DFT results

Task: estimate the RPA@r²SCAN result for Mg2Ni2Si3 in C2/m.
Answer: formation energy -0.29 eV/atom

Task: estimate the DFT (PBEsol) result for Sr3Zn2Sn2 in Immm (+3% biaxial strain in the (001) plane, other dimensions held).
Answer: density of states within about 0.2 eV of the Fermi level 0.411 states/eV per atom, energy relative to the unstrained cell 13.96 meV/atom and mean in-plane stress, positive in tension 2.462 GPa

Task: estimate the DFT (PBEsol) result for CdHgTiSe4 in I-4.
Answer: formation energy -0.55 eV/atom

Task: estimate the DFT (r2SCAN) result for Sn5STe4 in C2/m.
Answer: density 6.161 g/cm³, mean distance to the nearest neighbour 3.060 Å, lattice constant a 14.65 Å, lattice constant b 4.435 Å, lattice constant c 10.81 Å and β of the conventional cell 119.4 °

Q: What does OFR2 give for Ag2Tl in Cmcm?
A: The density of states within about 0.2 eV of the Fermi level is 0.275 states/eV per atom.

Q: What does DFT (PBEsol) give for Ge4SO7 in R3 (remark: doubtful)?
A: The hole mass (harmonic mean over directions) is 1.794 m_e.

Q: What does hybrid DFT (HSE06) give for Co2Pt2Ni3 in C2/m (uniaxially strained by +2.4% along [010], zero transverse strain) (remark: doubtful: it relaxed to a cell whose proportions differ from the given one's by over 8%)?
A: The net magnetic moment is 1.08 μB/atom.

Task: estimate the DFT (r2SCAN) result for CsMg4N2As in P4/mmm.
Answer: volume 20.0 Å³/atom

Task: estimate the DFT (r2SCAN) result for Ir2Pd2CoNi3Si4 in Amm2.
Answer: density of states within about 0.4 eV of the Fermi level 0.503 states/eV per atom and energy relative to the Fmm2 order 3.982 meV/atom

Q: What does GW (G₀W₀@r²SCAN) give for Cd5Se4Te in R3m?
A: The computed smallest direct gap is 0.987 eV.
Measurements on CdSe0.8Te0.2 (alloy, P63mc) find a band gap of 1.56 eV (film, optical absorption).

Q: What does HISS give for GdY3Sc4O12 in Pm?
A: The net magnetic moment is 0.35 μB/atom.

Q: What does DFT (r2SCAN) give for SrCu4Sn in F-43m?
A: The formation energy is -0.10 eV/atom.

Q: What does DFT (PBEsol) give for In6GaN7 in R3 (ε_[1-100] = -2.4%, uniaxial)?
A: The volume is 14.7 Å³/atom.

Task: estimate the SOGGA result for BaTiS3 in P4mm (remark: doubtful).
Answer: shear modulus (Hill average) 43.00 GPa, Young's modulus (Hill average) 110.0 GPa, elastic constant C11 147.7 GPa, elastic constant C12 50.96 GPa, elastic constant C13 50.96 GPa and elastic constant C33 147.4 GPa

Task: estimate the MACE-MPA-0 (machine-learned potential) result for CaHOBr in P63mc.
Answer: shear modulus (Hill average) 18.21 GPa, Young's modulus (Hill average) 48.14 GPa, elastic constant C11 78.18 GPa, elastic constant C12 31.55 GPa, elastic constant C13 29.98 GPa and elastic constant C33 67.01 GPa

Task: estimate the DFT (PBEsol) result for CaTiCl6 in R-3 (remark: doubtful).
Answer: mean electron effective mass 2.43 m_e

Task: estimate the BEEF-vdW result for Ru2Al3 in I4/mmm (pressurized to 5 GPa).
Answer: density of states within about 0.2 eV of the Fermi level 0.254 states/eV per atom

Q: What does HSE06+D3 give for CH5NSe2 in Pc (pressurized to 4 GPa)?
A: The computed smallest direct gap is 1.653 eV.

Q: What does DFT (PBEsol) give for CrBi4Te7 in C2/m (+0.8% biaxial strain in the (010) plane)?
A: The longest distance from Te to its first shell of neighbours is 3.345 Å and the strain normal to the (010) plane is -0.639 %.

Q: What does DFT (r2SCAN) give for TeS in P1 (pressurized to 0.5 GPa) (remark: doubtful: it relaxed to a cell whose proportions differ from the given one's by over 8%)?
A: The computed smallest direct gap is 1.362 eV.

Task: estimate the rev-vdW-DF2 result for SrGaSiH in P3m1.
Answer: volume 18.6 Å³/atom
Experiment gives SrGaSiH (P3m1) a volume of 19.00 Å³/atom (diffraction).

Q: What does r²SCAN+D3(BJ) give for NiNO2F6 in Cmmm?
A: The spin polarisation near the Fermi level is -96.36 % and the largest spin moment on one atom is 0.280 μB.

Task: estimate the RPA@r²SCAN result for PbHfS3 in R-3c.
Answer: energy relative to the Pm-3m structure -156.7 meV/atom

Q: What does DFT (PBEsol) give for Mg2Cd3S4Se in I-4m2 (on the lattice of Mg2Zn3S4Se)?
A: The computed band gap is 1.98 eV.

Task: estimate the DFT (LDA) result for Ti5In4Ga in P4/mmm (+3% uniaxial strain along [110], other dimensions held).
Answer: computed band gap 0.00 eV

Q: What does DFT (PBEsol) give for Ca4As2HBr in R3m (R3m ordering, 30% unlike pairs)?
A: The volume is 25.0 Å³/atom.

Q: What does hybrid DFT (HSE06) give for K2TaNbO6 in Cm (remark: doubtful)?
A: The hole mass (harmonic mean over directions) is 1.633 m_e.

Q: What does optB88-vdW give for CaCuFeGe2 in I-4m2 (+1.2% biaxial strain in the (001) plane) (remark: not the ground state)?
A: The computed band gap is 0.00 eV.

Task: estimate the WC result for FeCoGa in I4mm.
Answer: net magnetic moment 1.14 μB/atom

Task: estimate the hybrid DFT (HSE06) result for YCuSnS3 in P21/m.
Answer: shortest distance from Sn to its first shell of neighbours 2.679 Å and longest distance from Sn to its first shell of neighbours 2.691 Å

Task: estimate the rVV10 result for C7H6IN3O4S2 in P1 (remark: without LO-TO splitting).
Answer: highest zone-center phonon frequency 3378 cm-1

Q: What does DFT (r2SCAN) give for Zr3In2 in R-3m (at 2 GPa)?
A: The density of states within about 0.2 eV of the Fermi level is 0.903 states/eV per atom.